Simulation summary

compound	symmetry	case	measured	theory	result
4H-SiC	P63mc	+2% uniaxial strain along [0001]	unstrained SiC (4-layer polytype, P63mc): density 3.19 g/cm³ (ceramic, sintered, mixed 4H/6H, powder with 0.22 wt% O); unstrained SiC (4H, P63mc): a = 3.08, c = 10.082 Å (298 K)	GGA-PBE	a 3.089 Å; unit cell dimension c 10.33 Å; ρ 3.119 g/cm^3; average nearest-neighbour interatomic distance 1.899 Å; min. C–1NN distance 1.898 Å; longest C–neighbour distance in the first coordination sphere 1.934 Å
diantimony tritelluride	R-3m, #166	under biaxial strain of -3% in the (0001) plane	unstrained Sb2Te3 (rhombohedral, R-3m): density 6.5 g/cm³; unstrained Sb2Te3 (trigonal, quintuple-layer structure, R-3m): a = 4.264, c = 30.458 Å	PBE+D3(BJ)	a 4.146 Å; unit cell dimension c 30.78 Å; ρ 6.810 g/cm^3; average nearest-neighbour interatomic distance 3.009 Å; min. Sb–1NN distance 2.980 Å; longest Sb–neighbour distance in the first coordination sphere 3.128 Å
KBiHf2O6	Pmm2, #25	uniaxial strain ε = +1.5% along [010]	-	r²SCAN	a 4.067 Å; cell length b 8.400 Å; unit cell dimension c 4.125 Å; ρ 8.261 g/cm^3; average nearest-neighbour interatomic distance 2.145 Å; min. Hf–1NN distance 1.989 Å
Pb2SnSeTe2	Cm, #8	under biaxial strain of -0.75% in the (100) plane	-	r²SCAN	a 23.54 Å; cell length b 4.460 Å; unit cell dimension c 7.828 Å; ρ 7.420 g/cm^3; average nearest-neighbour interatomic distance 3.042 Å; min. Se–1NN distance 2.949 Å
ordered W0.5Mo0.5Si2	P4/mmm, #123	-	-	GGA-PBEsol	a 3.200 Å; unit cell dimension c 7.828 Å; ρ 8.122 g/cm^3; average nearest-neighbour interatomic distance 2.595 Å
ordered Ga0.2Al0.8P	Imm2, #44	under 0.5 GPa	-	GGA-PBEsol	a 3.860 Å; cell length b 19.29 Å; unit cell dimension c 5.451 Å; ρ 2.722 g/cm^3; average nearest-neighbour interatomic distance 2.360 Å; min. Ga–1NN distance 2.356 Å
Si2CGe	P-4m2, #115	-	-	GGA-PBEsol	a 3.485 Å; unit cell dimension c 9.952 Å; ρ 3.868 g/cm^3; average nearest-neighbour interatomic distance 2.108 Å
CdSc2Te4	I-4, #82	uniaxial strain ε = -3% along [001]	-	r²SCAN	a 6.482 Å; unit cell dimension c 12.38 Å; ρ 4.549 g/cm^3; average nearest-neighbour interatomic distance 2.805 Å; min. Cd–1NN distance 2.856 Å; longest Cd–neighbour distance in the first coordination sphere 2.856 Å
Pb2TiSnO6	I4mm, #107	under biaxial strain of -1% in the (001) plane	-	GGA-PBEsol	a 5.597 Å; unit cell dimension c 8.185 Å; ρ 8.768 g/cm^3; average nearest-neighbour interatomic distance 2.063 Å; min. O–1NN distance 1.866 Å; longest O–neighbour distance in the first coordination sphere 2.116 Å
Li4CoO3	Cc, #9	-	-	PBE+U	a 9.962 Å; cell length b 5.071 Å; unit cell dimension c 6.892 Å; lattice parameter β (conventional cell) 111.5 °
Li2NiTiS4	P2/m, #10	uniaxial strain ε = +2% along [001]	-	GGA-PBEsol	a 5.925 Å; cell length b 3.351 Å; unit cell dimension c 6.197 Å; ρ 3.367 g/cm^3; average nearest-neighbour interatomic distance 2.361 Å; min. Li–1NN distance 2.486 Å
ZrPtS4	P2/m, #10	under biaxial strain of -4.5% in the (100) plane	-	PBE+D3(BJ)	a 5.830 Å; cell length b 3.449 Å; unit cell dimension c 5.569 Å; ρ 6.159 g/cm^3; average nearest-neighbour interatomic distance 2.436 Å; min. Pt–1NN distance 2.405 Å